Within r2SCAN+rVV10, GaAsO3 (space group P6_322) is found to have an atomic volume of 13.1 Å³ per atom. Experimentally, MgS (Fm-3m) has a volume of 17.61 Å³/atom (diffraction). Within DFT-PBE, MgS (magnesium sulfide) (space group P4_2/mnm) is found to have an atomic volume of 24.1 Å³ per atom. Experimentally, BaHf(BO3)2 (R3c) has a volume of 13.00 Å³/atom (295 K, diffraction). Within r2SCANh, BaHf(BO3)2 (space group R-3m) is found to have an atomic volume of 12.9 Å³ per atom. Within DFT-r2SCAN, Fe2NiPd (space group P4/mmm) is found to have an atomic volume of 12.5 Å³ per atom. Mg4CoNi3Si4 (space group P-42m) was studied in DFT-r2SCAN, where its atomic volume equals 14.8 Å³ per atom. Within DFT-r2SCAN, ReTc3 (space group P6_3/mmc) is found to have an atomic volume of 14.3 Å³ per atom. Cs4ThO4 (space group C2/m) was studied in r2SCAN+rVV10, where its atomic volume equals 24.9 Å³ per atom. In experiments on LaRe2Si2 (Imma), the volume is 18.08 Å³/atom (diffraction). Within DFT-r2SCAN, LaRe2Si2 (space group Imma) is found to have an atomic volume of 18.5 Å³ per atom.